Simulation summary

formula & symmetry & case & theory & remark & result & experiment \\
\hline
TaWSe2Te2 & P-6m2 & -0.75% biaxial strain in the (0001) plane & PBE+D3(BJ) & - & electronic density of states near the Fermi level (within about 0.2 eV) 0.806 states/eV per atom; ΔE vs. the undeformed cell 0.374 meV per atom; average of the two in-plane principal stresses (tension taken as positive) -0.731 GPa & - \\
Cu$_{15}$Al$_{4}$ & P4/mmm, #123 & -1% biaxial strain in the (001) plane & r2SCAN & - & electronic density of states near the Fermi level (within about 0.4 eV) 0.295 states/eV per atom; ΔE vs. the undeformed cell 1.229 meV per atom; average of the two in-plane principal stresses (tension taken as positive) -1.646 GPa & - \\
cubic perovskite PbHfO$_{3}$ & - & at 6 GPa & HSE06@PBE & - & computed band gap 3.52 eV & PbHfO3 (perovskite, Pbam) at ambient pressure: band gap = 3.4 eV (optical measurement) \\
MoCu5 & R-3c & +1.5% biaxial strain in the (0001) plane & LDA & - & a-axis lattice constant 4.479 Å; unit-cell edge length c 24.90 Å; crystal density 9.529 g cm⁻³; mean nearest-neighbor separation 2.528 Å; shortest Cu–neighbor distance in the first coordination shell 2.510 Å; largest Cu–ligand distance in the first coordination shell 2.624 Å & - \\
GeGa$_{2}$Te$_{4}$ & - & atomically thin sheet & PBE & - & mean nearest-neighbor separation 2.809 Å; height difference Δz between the highest and lowest atoms 10.15 Å; a-axis lattice constant 4.083 Å; mean distance d$_{avg}$ of the 6 nearest atoms from the Ga site 2.905 Å & - \\
half-Heusler TiNiSi & - & - & PBE & - & lowest Γ-point phonon frequency excluding acoustic modes (imaginary reported as negative) 295.0 cm⁻¹ & - \\
ordered Ga$_{0.5}$Al$_{1.5}$O$_{3}$ & R3, #146 & +2% uniaxial strain along [11-20] & HSE06@PBE & - & computed direct gap E$_{g}$,dir 6.497 eV & Ga0.5Al1.5O3 (alloy, R-3c): band gap = 7.88 eV (film, XPS energy-loss onset) \\
CdZn$_{3}$SO$_{3}$ & Pm, #6 & +1.5% biaxial strain in the (001) plane & PBEsol & - & largest Cd–ligand distance in the first coordination shell 2.562 Å; strain perpendicular to the (001) plane -1.550 % & - \\
Tl$_{4}$VSnF$_{12}$ & P$\bar{3}$m1, #164 & - & LDA & - & crystal density 7.502 g cm⁻³; mean nearest-neighbor separation 2.098 Å; a-axis lattice constant 5.800 Å; unit-cell edge length c 9.233 Å; mean distance d$_{avg}$ of the 6 nearest atoms from the V site 1.834 Å & - \\
C40 VSi2 & P6222 & - & LDA & - & electronic density of states near the Fermi level (within about 0.2 eV) 0.571 states/eV per atom; Hill-averaged shear modulus G$_{H}$ 164.5 GPa; isotropic Young's modulus in the Voigt–Reuss–Hill (VRH) scheme 384.4 GPa; elastic tensor component C$_{11}$ 407.6 GPa; elastic tensor component C$_{12}$ 63.27 GPa; elastic tensor component C$_{13}$ 81.63 GPa & shear modulus = 142 GPa, Young's modulus = 331 GPa, C11 = 357.8 GPa (experimental value quoted from Chu et al. 1996), C12 = 50.6 GPa (experimental value quoted from Chu et al. 1996), C13 = 68.1 GPa (experimental value quoted from Chu et al. 1996) \\
PtCuAl$_{3}$ & P3m1, #156 & +2% biaxial strain in the (0001) plane & r2SCAN & without LO-TO splitting & highest-frequency Γ mode without LO–TO splitting 379 cm⁻¹ & - \\
Hf2SSe2Te & P3m1 & at 1 GPa & rev-vdW-DF2 & - & volume 24.7 A^3/atom & - \\
GaInAsSb & R3m, #160 & - & PBE & - & a-axis lattice constant 4.388 Å; unit-cell edge length c 21.47 Å; crystal density 5.305 g cm⁻³; mean nearest-neighbor separation 2.590 Å & - \\
Hg2STe & R3m & - & optB88-vdW & - & electronic density of states near the Fermi level (within about 0.2 eV) 0.089 states/eV per atom & - \\
ScInAlN$_{3}$ & Imm2, #44 & - & HSE06 & - & computed band gap 3.24 eV & - \\
Zr$_{5}$Al$_{2}$C$_{3}$ & R$\bar{3}$m, #166 & +1.5% uniaxial strain along [11-20] & PBEsol & - & computed band gap 0.00 eV & - \\
NaCsGeCl$_{6}$ & F$\bar{4}$3m, #216 & - & PET-MAD-S 1.6 (machine-learned potential) & - & volume 30.0 A^3/atom & - \\
L21 Rh$_{2}$CuSn & - & +1.2% biaxial strain in the (001) plane & PBE & - & lowest Γ-point phonon frequency excluding acoustic modes (imaginary reported as negative) 150.1 cm⁻¹ & - \\
Ge$_{2}$PBr & - & atomically thin sheet, -1.2% uniaxial strain along a shortest lattice vector & HSE06@PBE & - & computed direct gap E$_{g}$,dir 1.926 eV & - \\
Ta2O5 & Pmmn & - & LDA & - & ΔE relative to I4/mmm -187.3 meV per atom & - \\
PbZnSe$_{2}$ & P3m1, #156 & at 2 GPa & PBE0@PBE & - & computed band gap 1.66 eV & - \\
Ca$_{3}$InCoO$_{6}$ & R$\bar{3}$c, #167 & - & r2SCAN & - & maximum spin magnetic moment on a single atom 0.000 Bohr magnetons & - \\
Hf$_{2}$CN & P4/mmm, #123 & - & HSE06 & - & computed band gap 0.00 eV & - \\
Pb$_{3}$Zr$_{2}$TiO$_{9}$ & Pm, #6 & -2% biaxial strain in the (001) plane & HSEsol & - & computed band gap 3.70 eV & - \\
CdCl$_{2}$ & - & atomically thin sheet & r2SCAN & - & average electron effective mass 0.47 m_e & - \\
Cu$_{2}$O & Pn$\bar{3}$m, #224 & - & r2SCAN & - & computed band gap 0.77 eV & band gap = 2.2 eV (direct) \\
SnSe & - & atomically thin sheet & PBEsol & - & computed band gap 0.58 eV & - \\
ordered SnS$_{0.5}$Se$_{1.5}$ & - & atomically thin sheet & PBE & - & electron affinity 5.24 eV & - \\
In$_{2}$GaAlO$_{6}$ & P$\bar{6}$m2, #187 & - & PBE & - & incompressibility 175 GPa & - \\
PbF$_{2}$ & P4$_{1}$2$_{1}$2, #92 & - & PBEsol & doubtful & unit-cell edge length c 8.024 Å & - \\
Cd$_{4}$Hg$_{2}$SeS$_{5}$ & P3m1, #156 & +4.5% biaxial strain in the (11-20) plane & PBEsol & - & volume 26.6 A^3/atom & - \\
CrMoO$_{6}$ & P4mm, #99 & - & PBEsol & doubtful: it relaxed to a cell whose proportions differ from the given one's by over 8% & heat of formation -1.79 eV atom⁻¹ & - \\